HSE06 hybrid DFT gives titanium zinc nitride (Ti4ZnN3) (P6_3/mmc) a formation energy of -1.49 eV/atom.
Measurements on BaS3 (P-421m) find a band gap of 2.51 eV (nanostructure, diffuse reflectance). HSE06 hybrid DFT predicts that barium trisulfide (Aea2) has a calculated band gap of 2.19 eV.
r2SCAN meta-GGA gives the (110) face of scandium indium telluride (Sc3In2Te6) (C2/m) (film 17.8 angstroms in thickness) a mean distance to the nearest neighbour of 2.905 Å, a distance between the film's outermost nuclei of 17.30 Å and a shortest distance between two atoms of 2.773 Å.
DFT-LDA predicts that the Sr-Mg-Hf-Pt compound SrMgHfPt2 (I-4m2) (remark: doubtful: it includes the strain energy of another functional's geometry) has a formation energy of -0.80 eV/atom.